Simulation summary

DFT-PBE run on Cu₃AgO₂ [R3̄m, rhombohedral], (0001) facet, 6.1 Å film finished: ionization potential = 5.45 eV
r2SCAN+rVV10 run on ReMoS₄ [C2/m, monoclinic], 2D sheet, 1 layer finished: work function Φ = 4.59 eV
revPBE+D3(BJ) run on rock-salt RbH [Fm-3m], (110) surface, 6.3 Å film finished: E_vac − E_CBM = 0.52 eV
HSEsol run on ordered ZnSe₀.₅Te₀.₅ [R3m, rhombohedral], neutral point defect Seᵢ, under +0.5% of biaxial strain in the (0001) plane ({111} on the underlying cubic axes), 28-atom cell finished: theoretical width of the largest electronic gap close to EF = 1.939 eV, theoretical energy gap between occupied and unoccupied states = 1.939 eV [observed: undoped ZnSe0.5Te0.5 (alloy, F-43m): band gap = 2.12 eV]
HSE06+D3(BJ)-ATM run on ordered In₀.₂₅Ga₀.₇₅As₀.₇₅Sb₀.₂₅ [Cm, monoclinic], (010) facet, 10.4 Å film finished: theoretical bandgap energy = 1.22 eV
PET-OMat-S (machine-learned potential) run on Ni6Al2In7 [R3] finished: V/N = 17.3 Å³ per atom
SCAN run on ordered Ga₀.₅AlIn₀.₅O₃ [R3, rhombohedral] finished: theoretical bandgap energy = 3.86 eV
PBE0@PBE run on In2AlP2Sb [Imm2], (010) surface, 10.6 Å film finished: theoretical minimum direct band gap = 1.966 eV
EAM (force field) run on Al₃CuNi [P3m1, trigonal] finished: V/N = 15.9 Å³ per atom
DFT-PBE run on hcp Ir [P63/mmc], (10-10) surface, 11.9 Å film finished: surface formation energy = 2.29 J/m²
HSE06@PBE run on beta-GaS [P63/mmc], neutral S vacancy, under +1% of biaxial strain in the (0001) plane, 32-atom cell finished: theoretical width of the largest electronic gap close to EF = 0.912 eV, theoretical energy gap between occupied and unoccupied states = 0.912 eV [observed: undoped GaS (layered hexagonal, P63/mmc): band gap = 2.52 eV (photoconductivity spectroscopy)]
PET-OMat-S (machine-learned potential) run on PtRu [P6̄m2, hexagonal] finished: V/N = 14.7 Å³ per atom
DFT (LDA) run on orthorhombic NiGe [Pnma] (remark: doubtful: it includes the strain energy of another functional's geometry) finished: enthalpy of formation = -0.30 eV/atom
DFT-r2SCAN run on Pt₂SnS₆, point defect As_{S} (next to 1 Pt and 2 Sn) in a sheet, 1 in 18 (remark: doubtful) finished: E_vac − E_CBM = 5.91 eV
RPBE run on ordered HfTi₂Si₀.₅Ge₀.₅O₈ [I222, orthorhombic] (remark: doubtful) finished: directionally averaged hole effective mass (harmonic mean) = 2.169 m_e
LAK run on LiFe6Ge4 [R-3m] finished: DOS near EF (about ±0.4 eV) = 0.354 states/eV per atom, spin polarization P close to the Fermi level = -11.59 %, max. atomic spin moment ms = 2.591 Bohr magnetons
SevenNet-l3i5 (machine-learned potential) run on cubic TiSrO₃ finished: longitudinal wave velocity of the polycrystalline aggregate = 7.751 km s⁻¹, shear sound speed (polycrystalline) = 4.481 km s⁻¹, ΘD (elastic) = 642.1 K [observed: longitudinal speed of sound = 8.03 km/s (perovskite structure, polycrystal), transverse speed of sound = 4.77 km/s (perovskite, isotropic aggregate value), Debye temperature = 515 K (from heat capacity below 9 K, on a single crystal)]
DFT-PBEsol run on Rh₃Pt₅ [I4/mmm, tetragonal], under -0.5% of biaxial strain in the (001) plane finished: unit-cell parameter a = 5.445 Å, unit cell dimension c = 7.768 Å
DFT-PBEsol run on MgZnO2 [Pmc21], In substituting for Mg, 1 in 8 finished: unit-cell parameter a = 3.296 Å, cell length b = 5.655 Å, unit cell dimension c = 5.225 Å, mean distance between the dopant and its 4 nearest neighbours = 2.106 Å, lattice volume change on a per-atom basis = 2.712 %
PET-OMat-S (machine-learned potential) run on ScIn5Y2N8 [Pm] finished: G_Hill = 89.31 GPa, Young's modulus (Voigt–Reuss–Hill average) = 225.6 GPa, highest zone-center phonon frequency of the computed cell = 565.0 cm-1, formation energy referenced to the P21/m phases of Sc₃YN₄ and In₃YN₄ = 15.11 meV atom⁻¹, ν (Hill average) = 0.263, longitudinal wave velocity of the polycrystalline aggregate = 6.254 km s⁻¹
PW91 run on ordered Sn₀.₅Ge₀.₂₅Si₀.₂₅O₂ [Pmmm, orthorhombic] finished: theoretical bandgap energy = 0.92 eV
DFT-HSE06 run on ordered Hf₀.₅Zr₀.₅SSe [P3m1, trigonal], point defect N_{S} (next to 3 Zr), 1 in 8 finished: theoretical width of the largest electronic gap close to EF = 0.872 eV, theoretical energy gap between occupied and unoccupied states = 0.000 eV
rev-vdW-DF2 run on ordered Sn₀.₅Ge₀.₅S [Pmn2₁, orthorhombic], point defect Cl_{S} (next to 3 Sn), 1 in 16 finished: unit-cell parameter a = 3.836 Å, cell length b = 11.21 Å, unit cell dimension c = 4.209 Å, mean distance between the dopant and its 3 nearest neighbours = 2.898 Å, lattice volume change on a per-atom basis = -0.603 %
WC run on GaN, (110) film, about 8 Å thick, with Al for the outermost Ga finished: ionization potential = 5.38 eV
vdW-DF run on WS₂ [P6₃/mmc, hexagonal], 2D sheet, 1 layer finished: enthalpy of formation = -0.86 eV/atom
DFT-PBE run on GaV₆Si [Pm3̄, cubic] (remark: doubtful) finished: DOS near EF (about ±0.4 eV) = 1.286 states/eV per atom
DFT-PBE run on FeSi-type RuSi [P213], (001) surface, 9.4 Å film finished: work function Φ = 4.60 eV
DFT-r2SCAN run on stibiocolumbite (SbNbO₄), point defect Sn_{Sb}, 12.5% Sn finished: unit-cell parameter a = 5.573 Å, cell length b = 4.946 Å, unit cell dimension c = 11.87 Å, mean distance between the dopant and its 5 nearest neighbours = 2.184 Å, lattice volume change on a per-atom basis = -0.043 %
DFT-HSE06 run on V₂Mn₂O₇ [C2/m, monoclinic], point defect Ru_{V}, 1 in 6 finished: theoretical width of the largest electronic gap close to EF = 0.421 eV, theoretical energy gap between occupied and unoccupied states = 0.421 eV, total magnetization of the cell = 29 Bohr magnetons, max. atomic spin moment ms = 3.959 Bohr magnetons [observed: undoped V2Mn2O7 (beta, monoclinic thortveitite-like, C2/m): band gap = 1.75 eV (powder, UV-vis diffuse reflectance)]
HSE06@PBE run on ordered In₀.₆Al₀.₄P₀.₄As₀.₆ [Cm, monoclinic], neutral point defect Al_{In} (next to 4 As), 30-atom cell finished: theoretical width of the largest electronic gap close to EF = 1.052 eV, theoretical energy gap between occupied and unoccupied states = 1.052 eV
DFT-PBE run on KNaTaNbO6 [F-43m] finished: theoretical bandgap energy = 1.84 eV
r2SCAN+rVV10 run on ordered CoAgSi₀.₅Ge₁.₅ [Pm, monoclinic] (remark: doubtful: it includes the strain energy of another functional's geometry) finished: enthalpy of formation = 0.06 eV/atom